DFT results

| compound | space group | case | experiment | theory | result |
|---|---|---|---|---|---|
| Na3La3Mo20S46 | P1 | compare: mixture | - | GGA-PBEsol | GGA-PBEsol bandgap Eg 0.76 eV |
| Ta3B8 | P6/mmm | - | - | r²SCAN | bulk modulus K 275 GPa |
| CsLiWO4 | F-43m | - | - | GGA-PBE | magnetic moment 0.00 μB per atom |
| MnUO4 | R-3m | - | MnUO4 (Imma): volume 13.06 Å³/atom (diffraction) | r²SCAN+U | V/N 11.9 Å^3/atom |